compound  space group  case  method  remark  result  lab value
Li2O  Fm-3m  (111) surface, 5.3 Å film  DFT-PBEsol  -  calculated band gap 2.9 eV  bulk Li2O (Fm-3m): optical gap 6.6 eV (optical absorption)
TaVN (100) surface  P4/nmm  4.6-Å-thick slab  DFT-r2SCAN  -  density of states within about 0.2 eV of the Fermi level 0.781 states/eV per atom  -
CdZn$_2$O$_3$  Cmc2$_1$  -  PBEsol+U  -  electron effective mass 0.10 electron masses  -
inverse Heusler Mn2RuSi  F-43m  -  DFT-PBE  doubtful  lattice constant a 5.787 Å; density 8.193 g/cm³; mean distance to the nearest neighbour 2.506 Å; shortest distance between two atoms 2.506 Å  a = 5.826 Å
hexagonal ZnTe (11-20) surface  P6$_3$mc  8.6-Å-thick slab  DFT-PBEsol  -  ionization energy 5.4 eV  ZnTe (cubic): ionisation energy 5.76 eV (298 K, photoelectric threshold)
ordered Zr$_{0.25}$Ti$_{0.75}$N  C2/m  -  DFT-r2SCAN  -  density of states within about 0.4 eV of the Fermi level 0.392 states/eV per atom  -
chalcopyrite AgGaSe$_2$ (110) surface  I-42d  8.4-Å-thick slab  TPSS  -  calculated smallest direct gap 1.632 eV  bulk AgGaSe2 (I-42d): band gap 1.7 eV (optical absorption edge)
K$_2$MgH$_2$F$_2$  I4/mmm  -  SevenNet-l3i5 (machine-learned potential)  -  elastic constant C44 16.77 GPa; Poisson's ratio (Hill average) 0.163; longitudinal speed of sound in a polycrystal 5.039 km/s; transverse speed of sound in a polycrystal 3.198 km/s; elastic Debye temperature 408.8 K  -
NaLiNb$_2$O$_6$  R3  neutral point defect V$_{\mathrm{Li}}$, simulation box of 40 atoms  DFT-PBEsol  -  calculated widest gap near the Fermi level 2.871 eV; calculated gap between filled and empty levels 0.000 eV  -
ordered Pt$_2$Ge$_{0.5}$Si$_{0.5}$  C2/m  point defect Ga$_{\mathrm{Si}}$, substitution level 1/4  revPBE  -  density of states within about 0.4 eV of the Fermi level 0.291 states/eV per atom  -
A15 Nb3Pb  Pm-3n  Al substituting for Pb, 1 in 8  DFT-r2SCAN  -  substitution energy -1.0 eV  -
Ti5Ge3  P63/mcm  neutral Ti vacancy (8-fold site), 32-atom cell, Ge-rich  DFT-PBE  doubtful: it includes the strain energy of another functional's geometry  formation energy 0.9 eV  -